OFR2 predicts that Ta3Ge (P42/n) has a mean atomic volume of 17 Å³ per atom. HSE06+D3 gives ordered Cd0.25Zn0.75Te (I-42m, tetragonal) a mean atomic volume of 29 Å³ per atom. r²SCAN gives V4As3 (C2/m) a mean atomic volume of 16 Å³ per atom. In experiments on it, the volume is 15.09 Å³/atom (diffraction). r²SCAN gives Ba8ZrNb19O36 (P4/mmm) a mean atomic volume of 13 Å³ per atom.